1. LaCoC2 (P4/nmm): r2SCAN volume 13 Å³ per atom
2. Na2Al2As3 (P21/c), +1.2% isotropic strain within the (010) plane: PBEsol volume 23 Å³ per atom [lab value: unstrained Na2Al2As3 (P21/c): volume = 22.70 Å³/atom (diffraction)]